Compound; Space group; System; Method; Enthalpy of formation [eV atom⁻¹]; experiment
O₆SrThTi₂; Pmc2₁; -; r²SCAN+U; -3.5; -
BeMgSi; P6₃/mmc; -; r²SCAN; 0.0; -
EuS₂; I4/mcm; -; r²SCAN+rVV10; -1.7; -
Cl₃LiV; P-3m1; -; GGA-PBE; -1.1; -
Br₃Cl₃Zr₂; P-62m; -; r²SCAN+rVV10; -1.8; -
chalcopyrite-type GeP₂Zn; -; -; r²SCAN; -0.3; formation enthalpy -96.7 kJ/mol
LuO₆Sr₂Ta; R-3; -; HSE06; -3.3; -
Cs2CuTaSe4; C2; -; HSE06; -1.1; -
BiFNi₂ScY₄; I4/mcm; -; r²SCAN; -1.1; -
Pb2CoTiO6; I4mm; -; r²SCAN+U; -1.8; -
AlLiNaRe; P4/nmm; NSP calculation; r²SCAN; -0.1; -
Cs₂HgSn₂; P-42m; -; r²SCAN; -0.2; -
NaAgF3; Pnma; -; r²SCAN; -2.0; -
AlO₃Sb; R-3; -; GGA-PBE; -2.1; -
Ba₂Se₄Si; P2₁/m; -; GGA-PBE; -1.5; -
Au₁₂Ba₂Ga₃Na₂; C2/m; -; r²SCAN; -0.4; -
GeLiNaO₃; Cc; -; GGA-PBE; -1.8; -
PbPd₃; Pm-3m; -; r²SCAN; -0.3; formation enthalpy -118.4 kJ/mol (high-temperature direct synthesis calorimetry)
BaFeH₇K; P-4; NSP calculation; r²SCAN; -0.3; -
O₄SiZn₂ phase II; -; -; r²SCAN; -2.2; O4SiZn2 (willemite, R-3): formation enthalpy -1636.5 kJ/mol (298 K)
YFe2B2; Fddd; -; GGA-PBE; -0.4; -
CrGeTe₃; R-3; -; GGA-PBE; -0.2; -
CsBaBiPoO6; F-43m; -; HSE06; -1.4; -
CrOF; Pmmn; -; r²SCAN+rVV10; -2.7; -
SiTaZr; Pnma; -; GGA-PBE; -0.7; -
As₂S; P-1; -; r²SCAN+rVV10; 0.0; -
CoMnSn₄; I422; -; r²SCAN; 0.1; -
B₂Na₂O₁₃Te₃; P1; -; r²SCAN; -1.5; -
Ge₂IrSc₂; C2/m; -; r²SCAN; -1.0; -
C₄Cl₃NO₂; P2₁; -; r²SCAN+D4; -0.3; -
BeF₄Na₂; R3; -; r²SCAN+rVV10; -3.1; -
Ir₂K₃O₉Y; P-3m1; -; HSE06; -1.4; -